Mn(SCN)2 (C2/m): theory against experiment

### Néel temperature
| source | value | notes |
|---|---|---|
| r²SCAN | 100 K | calculated |
| lab | 28 K | from the magnetic susceptibility, on a powder |

### Volume
| source | value | notes |
|---|---|---|
| r2SCAN+rVV10 | 17.4 Å³/atom | calculated |
| lab | 18.02 Å³/atom | 2 K, diffraction |

### Curie-Weiss temperature
| source | value | notes |
|---|---|---|
| r²SCAN | -212 K | calculated |
| lab | -115 K | from the magnetic susceptibility, on a powder |